LiGaSi2O6 clinopyroxene (C2/c): calculated and measured properties

Volume
- calculated, hybrid DFT (HSE06): 10.22 Å³/atom
- calculated, r²SCAN+D4: 10.06 Å³/atom
- calculated, DFT (PBE): 10.59 Å³/atom
- calculated, r²SCAN+rVV10: 10.06 Å³/atom
- calculated, MACE-MPA-0 (machine-learned potential): 10.6 Å³/atom
- calculated, DFT (r2SCAN): 10.16 Å³/atom
- calculated, DFT (PBEsol): 10.22 Å³/atom
- expt.: 10.12 Å³/atom (303 K, diffraction)
- expt.: 10.13 Å³/atom (323 K, diffraction)
- expt.: 10.13 Å³/atom (343 K, diffraction)